Computed values

When Sc4AlN5 (Immm) is calculated with WC, the V/N is 10.7 Å3/atom.

When NaCu3O2 (R-3m) (external pressure of 2.5 GPa) is calculated with MACE-MPA-0 (machine-learned potential), the V/N is 14.3 Å3/atom.

We ran DFT-PBE on Mn5SiC2 (I4/mcm) and found that its V/N is 9.4 Å3/atom.

Experimentally, CuAsS (Pnma) has a volume of 19.37 Å³/atom (diffraction). We ran DFT-PBEsol on lautite (CuAsS) (Pnma) and found that its V/N is 18.9 Å3/atom.